Calculated properties

PET-MAD-S 1.6 (machine-learned potential) gives the (100) surface of ScZr3Si4 (Imm2) (5.7 Å film) a surface energy per unit area of 2.28 J/m². PBE+D3(BJ) predicts that a two-dimensional crystal of WSeTe (No. 160) (1-layer) has an energy of cleavage of 0.61 J/m². HSE06 gives Zn substituting for Al (site 1 of 2) in B3Al2P5 (Cm) (1 in 6) (remark: doubtful) a total magnetic moment per cell of 0.000 μB and a maximum atom-resolved spin moment of 0.000 μB. PBE predicts that the neutral H interstitial (H$_\text{i}$) in HfC (No. 186) (32-atom host supercell) has a displacement d$_{max}$ of the most displaced host atom of 0.173 Å. Experiment gives CdO (Fm-3m) a mean surface energy of 0.5 J/m² (rough surface enthalpy from heat of dissolution of powder, heat of solution calorimetry). MACE-MPA-0 (machine-learned potential) predicts that the CdO (110) surface (No. 216) (10.7 Å slab) has a surface energy per unit area of 0.71 J/m². PBE gives Sc3AlN4 (R-3m) an average volume per atom of 10.8 Å^3/atom. Measurements on MgO (Fm-3m) find an electron affinity of 1 eV. PBE gives the (10-10) surface of h-MgO (P63/mmc) (18.3 Å film) a CBM depth below vacuum of 2.16 eV. In the lab, bulk HfO2 (phase not stated) shows a band gap of 6.0 eV. HSE06@PBE predicts that the HfO$_2$ (100) surface (No. 137) (16.0 Å slab) has a computed E$_g$ of 5.42 eV. When NiFe (P4/mmm) is measured, the volume is 11.49 Å³/atom (diffraction). CHGNet 0.3.0 (machine-learned potential) predicts that tetrataenite (NiFe) has an average volume per atom of 11.2 Å^3/atom. PET-OMat-S (machine-learned potential) predicts that Al$_6$PSb$_3$As$_2$ (No. 6) has a bulk elastic modulus of 58 GPa. r2SCAN+D3(BJ) gives the LuGaO$_3$ (11$\bar{2}$0) surface (No. 161) (10.8 Å slab) an ionization potential (IP) of 6.86 eV. revPBE+D3(BJ) predicts that Ag replacing Li (AgLi) in LiF (1-in-16 replacement) (remark: doubtful: it includes the strain energy of another functional's geometry) has a ΔE$_{sub}$ of 5.90 eV.